Calculated properties

Experiment gives BP (F-43m) a smallest direct gap of 4.25 eV (film, photo- and electroreflectance).
Q: What does HSE give for wurtzite BP (P63mc)?
A: The calculated minimum direct band gap is 3.634 eV.

Q: What does DFT-LDA give for Na₅Li₃Te₄ (P4̄3m, #215)?
A: The ε(0) is 8.2.

Measurements on K (cubic, Im-3m) find a density of 0.851 g/cm³ (298 K).
Task: estimate the GGA-PBEsol result for K (Fm-3m).
Answer: volumetric mass density 0.912 g cm⁻³, average nearest-neighbour interatomic distance 4.651 Å, lattice parameter a 6.578 Å and shortest K–X distance (X any atom) 4.651 Å

Task: estimate the GGA-PBEsol result for HgZnSTe (R3m, #160) (remark: without LO-TO splitting).
Answer: top zone-centre optical mode 291 cm⁻¹

When InN (P63mc) is measured, the band gap is 0.7 eV (300 K, direct).
Q: What does r2SCAN+rVV10 give for wurtzite InN (remark: doubtful: the gap is so narrow that the bands may be crossed or inverted)?
A: The calculated minimum direct band gap is 0.064 eV.

Q: What does optB88-vdW give for HfAlB₄ (Pmmm, #47) (remark: doubtful: it includes the strain energy of another functional's geometry)?
A: The mixing enthalpy with respect to P6/mmm HfB₂ and P6/mmm AlB₂ is 87.46 meV atom⁻¹.

Experimentally, Cs2AgBiCl6 (Fm-3m) has a volume of 31.43 Å³/atom (293 K, diffraction).
Task: estimate the PET-OMAD-S (machine-learned potential) result for cubic Cs₂AgBiCl₆.
Answer: atomic volume 30.4 A^3/atom

In the lab, SiO2 (P42/mnm) at ambient pressure shows a Poisson's ratio of 0.217 (single crystal, Hill average of measured single-crystal constants). In the lab, SiO2 (stishovite (rutile structure), P42/mnm) at ambient pressure shows a C13 of 203 GPa (298 K), a C33 of 776 GPa (298 K) and a C44 of 252 GPa (298 K). In the lab, SiO2 (stishovite, P42/mnm) at ambient pressure shows a longitudinal speed of sound of 11.92 km/s (300 K) and a transverse speed of sound of 7.12 km/s (polycrystal, 298 K, ultrasonic interferometry).
Task: estimate the DFT-LDA result for stishovite (SiO2) (P42/mnm) (at 16 GPa).
Answer: elastic stiffness coefficient c13 235.7 GPa, elastic stiffness coefficient c33 830.7 GPa, elastic stiffness coefficient c44 281.9 GPa, VRH Poisson's ratio 0.249, polycrystalline P-wave velocity 12.43 km s⁻¹ and transverse sound velocity vt of the polycrystalline aggregate 7.188 km s⁻¹

Q: What does GGA-PBEsol give for In2NSb (P-4m2) (remark: without LO-TO splitting)?
A: The top zone-centre optical mode is 397 cm⁻¹.

Q: What does GGA-PBEsol give for zinc-blende AlAs (F-43m) (+2.25% uniaxial strain along [111], other dimensions held)?
A: The average nearest-neighbour interatomic distance is 2.472 Å, the smallest first-neighbour distance of aluminum is 2.472 Å and the largest Al–ligand distance in the first coordination shell is 2.494 Å.

Measurements on Cs2AgSbCl6 (Fm-3m) find a volume of 30.32 Å³/atom (213 K, diffraction).
Q: What does r²SCAN give for elpasolite Cs₂AgSbCl₆?
A: The atomic volume is 30.6 A^3/atom.

Task: estimate the GGA-PBEsol result for W₂IrPt (Pmm2, #25).
Answer: resistivity ρ at 300 K 12.1 μΩ·cm